Measurements on GeO2 (P42/mnm) find a volume of 9.20 Å³/atom (diffraction). At the PW91 level, hexagonal GeO2 (No. 194) shows a volume of 22.0 Å³/atom.

According to DFT (LDA), trigonal Ge2InGaTe5 (No. 156) has a density of states within about 0.2 eV of the Fermi level of 0.333 states/eV per atom.

According to PBE+D3(BJ), monoclinic CdSn5O6 (No. 8) (+0.75% strain applied along the [100] axis) has a volume of 17.5 Å³/atom.

When unstrained AlOCl (Pmmn) is measured, the volume is 16.71 Å³/atom (diffraction). At the MACE-MPA-0+D3(BJ) (machine-learned potential) level, orthorhombic AlOCl (No. 59) (-2% strain applied along the [100] axis) shows a volume of 15.4 Å³/atom.

According to DFT-PBE, CuGaSTe (I212121) (-0.8% biaxial strain in the (010) plane) (remark: doubtful: the gap is so narrow that the bands may be inverted) has a hole mass (harmonic mean over directions) of 0.109 m_e.

According to DFT-PBE, Ag2InGaS4 (I-4) (-2.4% uniaxial strain along [001], other dimensions held) has an energy relative to the unstrained cell of 3.187 meV/atom and a uniaxial stress, positive in tension of -1.702 GPa.

Measurements on BN (P63/mmc) find a band gap of 5.9 eV (hexagonal, direct). According to non-SCC DFTB+LJ (tight binding), h-BN (No. 194) (P63/mmc starting geometry) has a computed band gap of 3.40 eV.

At the DFT-PBE level, trigonal Ti2NbN3 (No. 164) ((0001) plane strained biaxially by +2.4%) shows a volume of 10.3 Å³/atom.

At the DFT-PBE level, cubic Fe3Sb (No. 221) shows an energy of formation of 0.13 eV/atom.

According to DFT-PBE, LaAlO3 (I4/mcm) (+1% uniaxial strain along [001]) has an energy relative to the unstrained cell of 0.806 meV/atom and a uniaxial stress, positive in tension of 2.332 GPa.

At the DFT-PBEsol level, CsSrBr3 (Pm-3m) (on the lattice of CsCaBr3) shows a bulk modulus of 35 GPa.

At the MACE-MPA-0 (machine-learned potential) level, tetragonal Si2CGe (No. 115) (remark: doubtful: it relaxed to a cell whose proportions differ from the given one's by over 8%) shows a bulk modulus of 111 GPa.

Measurements on Zn3In2S6 (P3m1) find a volume of 22.29 Å³/atom (diffraction). According to rev-vdW-DF2, trigonal Zn3In2S6 (No. 156) has a volume of 21.7 Å³/atom.

According to vdW-DF-cx, tetragonal FeCo6Pt7 (No. 123) (at 10 gigapascals) has a density of states within about 0.4 eV of the Fermi level of 1.168 states/eV per atom, a spin polarisation near the Fermi level of -51.71 % and a largest spin moment on one atom of 2.829 μB.

At the DFT (LDA) level, rhombohedral ordered CdSe0.5Te0.5 (No. 160) shows a volume of 30.2 Å³/atom.

Experiment gives MgO (Fm-3m) a band gap of 7.6 eV. According to GW (G0W0 from PBE), cubic MgO (No. 216) has a computed band gap of 5.98 eV.

In experiments on Al2O3 (C2/m), the density is 3600 kg/m³ (θ, approximate value) and a = 11.854, b = 2.904, c = 5.622 Å (neutron powder diffraction, on the paper's own axes). At the DFT-PBE level, theta-Al2O3 (C2/m) shows a density of 3.509 g/cm³, a mean distance to the nearest neighbour of 1.803 Å, a lattice constant a of 11.93 Å, a lattice constant b of 2.941 Å, a lattice constant c of 5.671 Å and a β of the conventional cell of 104.0 °.

At the DFT-PBE level, orthorhombic Ti2CoNiGe2 (No. 31) ((001) plane strained biaxially by +1.2%) shows a longest distance from Co to its first shell of neighbours of 2.417 Å and a strain normal to the (001) plane of -1.003 %.

When unstrained ZnSe (wurtzite, P63mc) is measured, the band gap is 2.8 eV. According to HSE06@PBE, wurtzite ZnSe (No. 186) (-0.5% strain applied along the [0001] axis) has a computed band gap of 2.46 eV.

According to SevenNet-0 (machine-learned potential), tetragonal Mn2FePd9 (No. 123) has a lowest optical phonon at the zone centre (negative if imaginary) of -37.75 cm⁻¹.

At the DFT (r2SCAN) level, SmCo2Al3 (P6/mmm) (+1% biaxial strain in the (0001) plane) (remark: doubtful) shows a density of states within about 0.2 eV of the Fermi level of 1.037 states/eV per atom and a spin polarisation near the Fermi level of 21.54 %.

According to DFT (r2SCAN), In2Ag3Sn2 (C2/m) has a density of states within about 0.2 eV of the Fermi level of 0.317 states/eV per atom.

In the lab, BP (F-43m) shows a shear modulus of 136 GPa, a Young's modulus of 324 GPa and a Poisson's ratio of 0.19. At the rVV10 level, hexagonal BP (No. 187) shows a shear modulus (Hill average) of 43.96 GPa, a Young's modulus (Hill average) of 108.6 GPa, an energy relative to the P63/mmc structure of 3.34 meV/atom and a Poisson's ratio (Hill average) of 0.235.

At the CHGNet 0.3.0 (machine-learned potential) level, hexagonal TaMoN2 (No. 187) (at 4 gigapascals) shows a volume of 10.4 Å³/atom.